Computed values

According to DFT (PBE), orthorhombic CuZnS2 (copper zinc sulfide) (Pmc2_1) has a density of states within about 0.2 eV of the Fermi level of 0.670 states/eV per atom. At the DFT (PBE) level, monoclinic Ge2HfSi6Ti3 (P2) (+0.75% equibiaxial strain in (001)) shows a density of states within about 0.4 eV of the Fermi level of 0.366 states/eV per atom, an energy relative to the unstrained cell of 1.327 meV/atom and a mean in-plane stress, positive in tension of 2.079 GPa. At the PET-OMAD-S (machine-learned potential) level, rhombohedral B2NP (R3m) (+0.75% equibiaxial strain in (0001)) shows a lowest optical phonon at the zone centre (negative if imaginary) of 290.9 cm⁻¹. According to DFT (PBEsol), orthorhombic Ba2LaTaO6 (barium lanthanum tantalum oxide) (Pmm2) has a density of 6.476 g/cm³, a mean distance to the nearest neighbour of 2.132 Å, a lattice constant a of 4.048 Å, a lattice constant b of 7.940 Å, a lattice constant c of 5.508 Å and a mean distance from the La site to its 5 nearest neighbours of 2.313 Å. According to HSE06@PBE, α-Li2O has a computed band gap of 6.67 eV. In the lab, Li2O (Fm-3m) shows a band gap of 8.0 eV. At the DFT (LDA) level, CdI2-type FeBr2 (P-3m1) (-2% uniaxial strain along [11-20]) shows a density of states within about 0.2 eV of the Fermi level of 0.980 states/eV per atom, a mean Fermi velocity of 1.130 10⁵ m/s, a spin polarisation near the Fermi level of -99.99 %, a largest spin moment on one atom of 3.431 μB, an energy relative to the unstrained cell of 2.001 meV/atom and a uniaxial stress, positive in tension of -1.471 GPa. When unstrained FeBr2 (P-3m1) is measured, the ordered moment is 3.9 μB (for Fe). According to optB88-vdW, a two-dimensional crystal of VS2 (vanadium sulfide) has a density of states within about 0.2 eV of the Fermi level of 0.822 states/eV per atom and a mean in-plane Young's modulus of the sheet of 89.75 N/m. According to DFT (r2SCAN), rhombohedral Lu4Ti3O12 (lutetium titanium oxide) (R-3) has a hole mass (harmonic mean over directions) of 0.968 m_e. At the DFT (PBEsol) level, cubic SnP (tin phosphide) (Fm-3m) (fixed SnAs cell) shows a bulk modulus of 49 GPa. According to SevenNet-0 (machine-learned potential), tetragonal LaYAl2O6 (lanthanum yttrium aluminum oxide) (I-42m) (uniaxial strain ∥ [100]: -0.8%) has a volume of 10.7 Å³/atom. At the DFT (PBE) level, trigonal Ga2NP (P3m1) (-3% equibiaxial strain in (0001)) shows a density of states within about 0.2 eV of the Fermi level of 0.095 states/eV per atom, an energy relative to the unstrained cell of 21.55 meV/atom and a mean in-plane stress, positive in tension of -7.120 GPa. At the RPBE level, tetragonal intermetallic PtMn (P4/mmm) (sheared by +1.5% between the [100] and [001] axes) shows a density of states within about 0.4 eV of the Fermi level of 0.501 states/eV per atom and a largest spin moment on one atom of 3.659 μB. When unstrained PtMn (P4/mmm) is measured, the ordered moment is 4.3 μB (for Mn, neutron diffraction). At the WC+U level, rhombohedral MnSe (manganese selenide) (R-3m) shows a net moment of 0.00 μB/atom. According to HSE06@PBE, rhombohedral BaHgO2 (barium mercury oxide) (R-3m) has a computed smallest direct gap of 4.067 eV. At the DFT (PBE) level, monoclinic intermetallic Ru2Co (C2/c) (fixed Ru2Rh cell) shows a net moment of 0.32 μB/atom. According to DFT (r2SCAN), cubic SrSnO3 (Pm-3m) has a volume of 13.4 Å³/atom. Experimentally, SrSnO3 (Pnma) has a volume of 13.07 Å³/atom (diffraction). At the DFT (PBEsol) level, tetragonal intermetallic RuCoAl2 (P4/mmm) shows a density of states within about 0.2 eV of the Fermi level of 0.571 states/eV per atom and a mean Fermi velocity of 4.194 10⁵ m/s. At the DFT (PBEsol) level, trigonal In2SSe2 (P3m1) (remark: doubtful: it includes the strain energy of another functional's geometry) shows an energy of formation of -0.50 eV/atom. At the PBE+D3(BJ) level, rhombohedral Bi3SbSe3Te3 (R3m) (sheared by +3% between the [11-20] and [1-100] axes) shows an energy relative to the unstrained cell of 2.585 meV/atom and a shear stress of 0.910 GPa. According to DFT (LDA), MgZn2O3 (P3m1) (+2.25% biaxial strain in the (0001) plane, other dimensions held) has a computed smallest direct gap of 1.056 eV. As measured, MgZn2O3 (alloy, P63mc) has a band gap of 3.99 eV (film, optical transmission). At the DFT (LDA) level, CoAg (P3m1) (-1.5% biaxial strain in the (0001) plane, other dimensions held) shows a net moment of 0.81 μB/atom. According to DFT (PBE), orthorhombic TiSi (titanium silicide) (Cmmm) (+3% equibiaxial strain in (001)) has a longest distance from Si to its first shell of neighbours of 2.862 Å and a strain normal to the (001) plane of -2.423 %. At the GW (G₀W₀@LDA) level, w-BN shows a computed band gap of 7.02 eV. In the lab, BN (phase not stated) shows a band gap of 6.4 eV (300 K, indirect). According to MACE-MPA-0 (machine-learned potential), Ga2SbAs (P-4m2) (+3% biaxial strain in the (100) plane) has an energy relative to the unstrained cell of 15.47 meV/atom and a mean in-plane stress, positive in tension of 2.987 GPa.